At the HSE06 hybrid DFT level, a (110)-oriented surface of cubic Fr₂NbBr₆ (Fm-3m) (film thickness 7.6 Å) shows a density of states within about 0.2 eV of the Fermi energy of 0.585 states/eV per atom.
At the TASK level, a (110)-oriented surface of tetragonal BeHgS₂ (I-42d) (film thickness 7.7 Å) shows an ionisation energy of 6.40 eV.
According to HSE06 hybrid DFT, Mn substituting for Ru in RuAl2 (Fddd) (12.5% Mn) has a computed width of the largest electronic gap close to E_F of 0.218 eV, a computed HOMO-LUMO gap of 0.218 eV, a net spin magnetization integrated over the cell of 1 μ_B and a maximum local spin moment of 2.995 μ_B. In the lab, undoped RuAl2 (Fddd) shows a band gap of 0.3 eV (polycrystal, 95% dense, Arrhenius fit of resistivity above 500 K).
According to r2SCAN+D3(BJ), a neutral Nb vacancy (site 4 of 4) in Nb4MoS10 (R3m) (45-atom cell) has a density of states within about 0.4 eV of the Fermi energy of 0.472 states/eV per atom.